AlCaLiF6 [P-31c] by HSE06@PBE => computed minimum direct band gap 10.21 eV; vs measured: optical gap = 11.07 eV (VUV absorption edge at 112 nm)
ZnMg3O4 [P3m1] by DFT-HSE06 => computed minimum direct band gap 3.739 eV
AlB2N3 [R32] by DFT-HSE06 => computed minimum direct band gap 2.525 eV
GeSi3O8 [C2] by DFT-HSE06 => computed minimum direct band gap 6.563 eV
SnSi2Ge3 [I-4m2], +2% biaxial strain in the (001) plane by DFT-PBEsol (remark: doubtful: the gap is so narrow that the bands may be crossed or inverted) => computed minimum direct band gap 0.030 eV
BiSe2 [C2/m], on the lattice of BiS2 by PBEsol+D3 => computed minimum direct band gap 0.589 eV
PdNaCsI2Br4 [I-4m2], at 1.5 GPa by DFT-PBE => computed minimum direct band gap 0.539 eV
SnSiO4 [Cmmm], +1.5% shear strain between [010] and [100] by DFT-PBEsol => computed minimum direct band gap 2.076 eV
RbO [P6_3/mmc] by DFT (LDA) => computed minimum direct band gap 2.553 eV
LiSbS2 [R-3m], on the lattice of LiSbSe2 by GW (G0W0 from PBE) => computed minimum direct band gap 1.596 eV
AlGa2N3 [Imm2], -1% uniaxial strain along [010] by DFT-r2SCAN => computed minimum direct band gap 2.980 eV; vs measured: AlGa2N3 (alloy, P63mc): band gap = 4.09 eV (film, photoluminescence peak)
Al2YScO6 [R3] by DFT-HSE06 => computed minimum direct band gap 6.710 eV
Al2GaBP4 [P3m1] by DFT-PBE => computed minimum direct band gap 0.735 eV
HfSSe [P3m1], +1.5% uniaxial strain along [1-100] by GW (G0W0 from PBE) => computed minimum direct band gap 2.390 eV
GeSi2N4 [P2_1/m], at 5 GPa by HSE06@PBE => computed minimum direct band gap 5.612 eV
cubic TiO2 [Fm-3m] by DFT (LDA) => computed minimum direct band gap 1.738 eV; vs measured: TiO2 (anatase, I41/amd): smallest direct gap = 3.5 eV